DFT results

| crystal | space group | case | method | remark | result | observed |
|---|---|---|---|---|---|---|
| Co2FeSi | Fm-3m | (110) surface, 6.0 Å film | PBE | - | net moment 1.2 μB per atom | - |
| In3GaSeS3 | Pm | - | PBE+D3 | - | mean electron mass 0.14 electron masses | - |
| tetragonal WSi2 | I4/mmm | Ga substituting for Si, 25% Ga | LDA | - | density of states within about 0.4 eV of the Fermi level 0.288 states/eV per atom | - |
| MoWSeSTe₂ | - | nanosheet | PBE | doubtful | ionization potential 5.6 eV | - |
| B₃N₂P | Imm2 | (100) surface, t_film = 8.3 Å | rSCAN | - | ionization potential 6.2 eV | - |
| AlSb | F-43m | - | PET-OMat-S (machine-learned potential) | - | bulk modulus 49 GPa | bulk modulus 59 GPa (zincblende) |
| ordered Ga₀.₄Al₀.₆ | Immm | Al(Ga)×, 35-atom host supercell, Al-rich regime | LDA | - | defect formation energy 0.0 eV | - |
| 2H-WSSe | - | nanosheet, 3-layer-thick film | LDA | - | hole mass (harmonic mean over directions) 0.982 m_e | - |
| GeSi2N4 | P21/m | (010) surface, 5.9 Å film | PBE+D3(BJ) | - | ionization potential 6.1 eV | - |
| KLaTi2O6 | Fm-3m | - | PBE | - | lattice constant a 7.863 Å; density 5.052 g/cm³; mean distance to the nearest neighbour 2.129 Å; mean distance from Ti to its 6 nearest neighbours 1.966 Å | - |
| ordered Ga₀.₇₅Al₀.₂₅N | P4̄3m | V(Al)×, supercell size: 32 atoms | r2SCAN+D4 | - | calculated widest gap near the Fermi level 1.329 eV; calculated gap between filled and empty levels 0.624 eV | Ga0.75Al0.25N (alloy, P63mc): band gap 3.95 eV (film, 106 nm, 300 K, spectroscopic ellipsometry) |
| Co₄ZrCaSi₄ | C2/m | Si(Co)× (site 1 of 2), supercell size: 30 atoms | PBEsol | - | density of states within about 0.4 eV of the Fermi level 0.579 states/eV per atom | - |
| NbWSe4 | P-6m2 | Bi substituting for Se (next to 3 Nb), 6.25% Bi | LDA | - | density of states within about 0.4 eV of the Fermi level 0.357 states/eV per atom | - |
| ordered Mg₀.₅Zn₀.₅Cl₂ | P2/m | - | PBE+D3(BJ) | - | static permittivity 7 | - |
| hcp Ru | - | Bᵢ×, supercell size: 36 atoms | PBEsol | - | density of states within about 0.4 eV of the Fermi level 0.758 states/eV per atom | - |
| InAl3N4 | P3m1 | - | PBEsol | - | volume 12 Å³ per atom | - |
| NaSbSeTe | R3m | (112̄0) surface, t_film = 10.6 Å | HSE06@PBE | - | calculated smallest direct gap 1.313 eV | - |
| TaAsP | C2/m | - | r2SCAN | - | shortest distance between two atoms 2.231 Å | - |
| C54 TiSi₂ | - | (010) surface, t_film = 4.1 Å | AM05 | - | density of states within about 0.2 eV of the Fermi level 0.775 states/eV per atom | - |
| NbZrHfS₆ | Cm | - | PBE+D3(BJ) | - | energy of formation -1.5 eV per atom | - |
| Co | - | (0001)-cut slab, thickness ~14 Å, Fe replacing the outermost Co atoms | vdW-DF-C09 | - | net moment 1.8 μB per atom | - |
| BN | Fmm2 | nanosheet, 4-layer-thick film | r2SCAN | - | electron affinity 1.7 eV | BN (cubic, F-43m): electron affinity -0.3 eV |
| SnGe₄C | P3m1 | Ga(Sn), 1 out of 4 | LDA | - | density of states within about 0.4 eV of the Fermi level 0.146 states/eV per atom | - |
| WGeSi | I4mm | - | rev-vdW-DF2 | doubtful: it includes the strain energy of another functional's geometry | energy of formation -0.1 eV per atom | - |
| CaF₂ | - | (111)-cut slab, thickness ~9 Å, Br replacing the outermost F atoms | r2SCAN | - | mean distance to the nearest neighbour 2.465 Å; height between the outermost atoms 9.883 Å; distance from a replaced site to the nearest atom of the rest of the film 2.831 Å | - |
| Sn2SeS3 | P-3m1 | sheet, 3 layers | HSEsol | - | calculated band gap 1.9 eV | - |
| huanzalaite (WMgO₄) | - | (001) surface, t_film = 10.0 Å | HSE06@PBE | - | calculated smallest direct gap 5.488 eV | bulk WMgO4 (wolframite, monoclinic, P2/c): band gap 4.06 eV |
| Rb₂TeCl₆ | Fm3̄m | - | r2SCAN | - | volume 30 Å³ per atom | volume 29.77 Å³/atom (diffraction) |
| Al₄FeHgS₈ | F4̄3m | V(Al)×, 28-atom cell, chemical potentials of the pure elements | MACE-MPA-0 (machine-learned potential) | - | defect formation energy 4.4 eV | - |
| Al₆CuPtNi₂Co₂ | Pmm2 | - | r2SCAN | - | density of states within about 0.4 eV of the Fermi level 0.286 states/eV per atom; spin polarisation near the Fermi level 13.21 %; largest spin moment on one atom 0.964 μB | - |
| AuCoC₂Se₂ | Pc | (010) surface, t_film = 5.6 Å | HSE06 | - | calculated band gap 0.9 eV | - |
| cubic CdSe | F4̄3m | - | PBEsol | - | lattice constant a 6.090 Å; density 5.627 g/cm³; mean distance to the nearest neighbour 2.637 Å; mean distance from Se to its 4 nearest neighbours 2.637 Å | a = 6.08 Å (zincblende, 300 K), density 5.674 g/cm³ (sphalerite) |